DFT results

## PtNiGd2 (space group Amm2)
r²SCAN results
shear modulus G: 27 GPa
Young's modulus E: 75 GPa

## BeLiAs (space group R3m)
r²SCAN results
formation enthalpy: -0.54 eV/atom

## Li2KBAs2 (space group I4/mmm)
r²SCAN results
formation enthalpy: -0.51 eV/atom

## Ba4SbI5 (space group Immm)
r2SCAN+rVV10 results
volumetric mass density: 4.54 g/cm³
decomposition energy ΔE_d (compound minus competing phases): 37 meV per atom
atomization energy per atom: 3.78 eV/atom

## Co2Sr3O6 (space group C2/m)
r2SCAN+U results
volumetric mass density: 5.29 g/cm³

## Cr4Tl3O12 (space group R3)
r2SCAN+U results
theoretical E_g: 2.22 eV

## Li4AgO3 (space group P-4m2)
r²SCAN results
volumetric mass density: 3.95 g/cm³
decomposition energy ΔE_d (compound minus competing phases): 72 meV per atom
atomization energy per atom: 3.72 eV/atom
total density of states (TDOS) at E_F: 0.11 per eV per atom

## LiScS2 (space group I41/amd)
GGA-PBE results
cell volume per atom: 17.9 Å^3/atom

## Na2OHI (space group C2/m)
GGA-PBE results
bulk modulus B: 8 GPa

## V3Cu2K3F22 (space group P-1)
r2SCAN+U+rVV10 results
cell volume per atom: 13.4 Å^3/atom

## ThAl2CaO6 (space group Pmn21)
GGA-PBE results
magnetization M: 0.00 μB/atom

## AuV3C (space group Pm-3m)
r²SCAN results
magnetization M: 0.00 μB/atom

## Na3Nb3O6(BO3)2 (space group Cc)
DD-r2SCANH with spin-orbit coupling results
minimum direct energy gap less the fundamental gap with the dielectric-dependent hybrid DD-r²SCANH: 0.02 eV

## Na5CsAs2 (space group Immm)
r2SCAN+rVV10 results
volumetric mass density: 2.54 g/cm³
decomposition energy ΔE_d (compound minus competing phases): 33 meV per atom
atomization energy per atom: 2.07 eV/atom

## IrMgF7 (space group Imma)
r²SCAN results
maximum atomic magnetic moment μ_max: 0.86 μ_B
magnetic polarization J: 0.00 T
ferromagnetic stabilization energy relative to the lowest competing magnetic order: -2 meV per magnetic atom

## monazite-type CaSO4
G0W0 from r2SCAN, before the exciton results
theoretical fundamental gap from G0W0 without electron–hole interaction: 9.76 eV

## BiZnO2Cl (space group P4mm)
r2SCAN+rVV10 results
formation enthalpy: -1.52 eV/atom

## AlMn3N (space group Pm-3m)
r²SCAN results
volumetric mass density: 5.62 g/cm³
atomization energy per atom: 4.03 eV/atom
total density of states (TDOS) at E_F: 0.23 per eV per atom

## AgBaNaC4 (space group R3m)
r²SCAN results
formation enthalpy: 0.30 eV/atom

## IrLuGe (space group P-62m)
r²SCAN results
cell volume per atom: 17.5 Å^3/atom
experimental value: IrLuGe (Pnma): volume = 17.65 Å³/atom (diffraction)

## BiCsF6 (space group R-3)
GGA-PBE results
cell volume per atom: 21.4 Å^3/atom
experimental value: volume = 18.78 Å³/atom (diffraction)

## MnTaSb2 (space group P-3m1)
r²SCAN results
maximum atomic magnetic moment μ_max: 3.90 μ_B
magnetic polarization J: 0.51 T
absolute DOS spin polarization at E_F: 19 %
ferromagnetic stabilization energy relative to the lowest competing magnetic order: 55 meV per magnetic atom

## BaMgZr2S6 (space group P-31m)
r2SCAN+rVV10 results
magnetization M: 0.00 μB/atom

## AlLiTe2 (space group Pna21)
HSE results
cell volume per atom: 30.1 Å^3/atom